DFT-r2SCAN run on rutile SnO2 (P4_2/mnm) finished: second-order elastic constant C33 = 437.7 GPa, second-order elastic constant C44 = 99.49 GPa, Poisson's ratio (Hill) = 0.296, longitudinal sound speed in the polycrystalline material = 7.000 km/s, isotropic aggregate VS = 3.771 km/s, Debye temperature derived from elastic moduli = 546.1 K [measured: C33 449.6 GPa (single crystal), C44 103.1 GPa (single crystal, 300 K), Poisson's ratio 0.29 (298 K), longitudinal speed of sound 7.02 km/s (rutile), transverse speed of sound 3.4 km/s (cassiterite, mean value for mineral), Debye temperature 570 K]
revPBE run on BiP3Se2Te4 (Imm2) finished: volume per atom = 27.5 Å^3/atom
DFT-PBEsol run on cubic CsSnBr3 (Pm-3m), +1% biaxial strain in the (110) plane finished: volume per atom = 39.0 Å^3/atom
PBE+D3(BJ) run on SrHBr (P4/nmm), on the lattice of SrHI finished: average nearest-neighbor distance = 2.796 Å, average nearest-neighbor distance at the 8-coordinate Br site = 3.342 Å
PBE+D3(BJ) run on ordered MoVS3.5Se0.5 (Pm), [001] axis strained uniaxially by -3% finished: density of electronic states g(E) within roughly 0.4 eV on either side of the Fermi level = 0.316 states/eV per atom, spin polarisation near the Fermi level = -22.82 %, maximum local spin moment = 0.638 Bohr magnetons, ΔE vs. the undeformed cell = 3.853 meV atom⁻¹, applied uniaxial stress (σ > 0 for tension) = -2.259 GPa
rev-vdW-DF2 run on ordered AlTe0.5Se0.5 (P6_3mc) finished: polycrystalline shear modulus in the Voigt-Reuss-Hill approximation = 15.95 GPa, E_Hill = 39.93 GPa, second-order elastic constant C11 = 77.71 GPa, second-order elastic constant C12 = 20.61 GPa, second-order elastic constant C13 = 9.05 GPa
DFT-PBE run on Cd2HgSSe2 (I-4m2) finished: incompressibility = 47 GPa
PBE0 run on ordered CuGa0.5In0.5Se2 (I-4), biaxial ε∥ = -2.4%, (001) plane finished: calculated energy band gap = 1.64 eV
MACE-MPA-0 (machine-learned potential) run on calcium copper oxide CaCu2O2 (I4_1/amd), [110] axis strained uniaxially by +1.6% finished: ΔE vs. the undeformed cell = 0.636 meV atom⁻¹, applied uniaxial stress (σ > 0 for tension) = 0.934 GPa
DFT (LDA) run on strontium magnesium tungsten oxide Sr2MgWO6 (I4/m), uniaxial ε_[001] = +1%, ε⊥ = 0 (remark: doubtful) finished: reciprocal of the direction-averaged inverse hole effective mass = 1.982 m₀
PBE+U run on barium iridium manganese oxide Ba6IrMn5O18 (P3m1) finished: volume per atom = 13.5 Å^3/atom
HSE06@PBE run on strontium tin selenide SrSnSe3 (Pnma) finished: calculated energy band gap = 0.84 eV